monoclinic NbW<sub>2</sub> (C2/m, no. 12)
functional: GGA-PBEsol
volume per atom: 16.2 Å³ per atom

monoclinic RhPt<sub>5</sub> (C2/m, no. 12)
functional: HSE
volume per atom: 14.9 Å³ per atom

trigonal InGa<sub>2</sub>Al<sub>3</sub>Sb<sub>6</sub> (P3m1, no. 156), 4 GPa
functional: r²SCAN
volume per atom: 28.3 Å³ per atom

rhombohedral Ge<sub>3</sub>Bi<sub>2</sub>Se<sub>2</sub>Te<sub>4</sub> (R3m, no. 160)
functional: optPBE-vdW
volume per atom: 30.6 Å³ per atom

trigonal Al<sub>3</sub>B<sub>3</sub>As<sub>4</sub>Sb<sub>2</sub> (P3m1, no. 156), (0001)-plane biaxial strain: -1.5%
functional: r2SCAN+SOC
volume per atom: 19.5 Å³ per atom

cubic RhAsSe (P2<sub>1</sub>3, no. 198)
functional: GGA-PBEsol
volume per atom: 17.3 Å³ per atom

triclinic Na<sub>2</sub>La<sub>4</sub>Ta<sub>2</sub>S<sub>11</sub>O (P1, no. 1), 6 GPa
functional: r²SCAN
volume per atom: 20.8 Å³ per atom

w-boron nitride (P6<sub>3</sub>mc, no. 186), uniaxial [1-100] strain of +1.2%
functional: r²SCAN
volume per atom: 6.0 Å³ per atom
experiment: unstrained BN (F-43m): volume 5.91 Å³/atom (diffraction)

LiNbO2 (P63/mmc), +2% uniaxial strain along [11-20]
functional: optPBE-vdW
volume per atom: 9.9 Å³ per atom
experiment: unstrained LiNbO2 (P63/mmc): volume 9.66 Å³/atom (diffraction)

cubic CaAgP (F-43m, no. 216)
functional: PET-OMat-S (machine-learned potential)
volume per atom: 22.3 Å³ per atom
experiment: CaAgP (P-62m): volume 19.93 Å³/atom (diffraction)

Pt (Fm-3m)
functional: AM05
volume per atom: 14.9 Å³ per atom
experiment: volume 15.09 Å³/atom (diffraction)

cubic CaLaPdGa (F-43m, no. 216)
functional: mBEEF
volume per atom: 24.6 Å³ per atom

In4P3Sb (I-42m)
functional: GGA-PBEsol
volume per atom: 27.4 Å³ per atom

orthorhombic Ag<sub>2</sub>CdGeSe<sub>2</sub>Te<sub>2</sub> (Fmm2, no. 42)
functional: HSE12s
volume per atom: 29.5 Å³ per atom

γ-tungstia
functional: PET-OMat-S (machine-learned potential)
remark: doubtful
volume per atom: 14.4 Å³ per atom
experiment: volume 13.24 Å³/atom (diffraction)

Ca3ZnO (Pm-3m)
functional: MACE-MPA-0 (machine-learned potential)
volume per atom: 22.8 Å³ per atom

monoclinic Ti<sub>4</sub>Co<sub>7</sub>Ni (P2/m, no. 10), 10 GPa
functional: HSE
volume per atom: 11.3 Å³ per atom

Ag2HgSnS3Se (Cm)
functional: HSE
volume per atom: 25.7 Å³ per atom

orthorhombic Ba<sub>3</sub>Ti<sub>2</sub>O<sub>7</sub> (Fmm2, no. 42), 2.5 GPa
functional: r²SCAN
volume per atom: 14.1 Å³ per atom

orthorhombic ZnPbHgSnS<sub>4</sub> (Pmm2, no. 25)
functional: r²SCAN
volume per atom: 22.9 Å³ per atom

tetragonal PtPd<sub>2</sub>In<sub>3</sub> (P4/mmm, no. 123)
functional: HSEsol+SOC
volume per atom: 17.0 Å³ per atom

monoclinic MgSbSe<sub>2</sub>I (C2/m, no. 12), uniaxial [100] strain of +0.8%
functional: r²SCAN
volume per atom: 28.6 Å³ per atom

Al3GaP2As2 (Amm2), -1.6% uniaxial strain along [100]
functional: r²SCAN
volume per atom: 21.4 Å³ per atom

trigonal TiHf<sub>3</sub>SSe<sub>7</sub> (P3m1, no. 156)
functional: rVV10
volume per atom: 24.6 Å³ per atom